Simulation summary

DFT (r2SCAN) run on CsBaCuF₅ [C2/c] finished: largest site-resolved magnetic moment = 0.73 μ_B, magnetic polarization J = 0.00 T, energy by which FM order is favored over the best competing order = -1 meV per magnetic atom
DFT (PBE) run on zinc-blende CdTe finished: atomic volume = 36.2 Å3/atom; vs measured: volume = 34.01 Å³/atom (diffraction)
r²SCAN+U run on Fe₂OF₄ [C2/m] finished: atomic volume = 13.5 Å3/atom
r²SCANh run on TlZr₂O₅F [Cm] finished: atomic volume = 12.1 Å3/atom
hybrid DFT (HSE06) run on Ba₂CuAlS₄ [Fddd] finished: theoretical energy gap = 2.68 eV
DFT (PBE) run on CoNi₂Be₄B₃ [Cmc2₁] finished: rigidity modulus = 122 GPa, Young's modulus = 303 GPa
r²SCAN+rVV10 run on K₃MnCl₅ [P6₃/mcm] finished: ρ = 2.54 g/cm³, signed distance to the hull of all other phases (positive above) = 63 meV per atom, cohesive energy = 3.47 eV/atom
evGW0 from PBE run on Li₂MgGeO₄ [C222₁] finished: evGW0 direct band gap = 7.27 eV; vs measured: Li2MgGeO4 (orthorhombic Pmn2_1, Pmn21): band gap = 5.47 eV (powder, 300 K, diffuse reflectance spectroscopy)
r²SCAN+U run on cubic SrVO3 [Pm-3m] finished: formation energy = -2.94 eV/atom
DFT (r2SCAN) run on EuZr₄S₅ [P6̄m2] (remark: the magnetic order is undecided) finished: total magnetic moment per atom = 0.71 μB/atom
r²SCAN+rVV10 run on Ti₅Te₄ [I4/m] finished: formation energy = -0.79 eV/atom
PBEsol+DMFT on the frontier bands at 600 K, paramagnetic run on K2TcCl6 [Fm-3m], kelvin: 600 finished: band gap in the paramagnetic state (frontier-band DMFT) = 4.6 eV, screened local moment along a single axis in paramagnetic frontier-band DMFT = 3 μ_B, instantaneous local moment √⟨m_z²⟩ from DMFT for the frontier bands = 3 μ_B
r²SCAN+U run on KVF4 [Cmcm] finished: formation energy = -3.21 eV/atom
r²SCAN+D4 run on PNH₃Cl₃ [P1̄] finished: total magnetic moment per atom = 0.00 μB/atom
r²SCAN+rVV10 run on LaPtSb [P6₃mc] finished: formation energy = -1.32 eV/atom
DFT (r2SCAN) run on MnRuP [P-62m] finished: formation energy = -0.66 eV/atom
DD-r²SCANH run on Mg(ClO4)2·4H2O [C2/m] finished: theoretical energy gap = 10.68 eV
r²SCAN+rVV10 run on Tl₂MgPdF₆ [I4/m] finished: total magnetic moment per atom = 0.00 μB/atom
PBE+U run on HgVCl₄ [Imma] finished: total magnetic moment per atom = 0.00 μB/atom
DFT (r2SCAN) run on Mg₃CuAu₂In₃ [P6̄2m] finished: formation energy = -0.34 eV/atom
r²SCAN+U run on GdScWO₆ [P3̄1c] finished: theoretical minimum direct energy gap = 3.82 eV
DFT (r2SCAN) run on ScCr₂B₄ [Immm] finished: B0 = 171 GPa
DFT (r2SCAN) run on HfZr₂O₅Te [Pmmn] finished: ρ = 7.42 g/cm³, signed distance to the hull of all other phases (positive above) = 56 meV per atom, cohesive energy = 7.06 eV/atom
DFT (r2SCAN) run on YBO3 [R-3c] finished: ρ = 4.13 g/cm³, cohesive energy = 7.11 eV/atom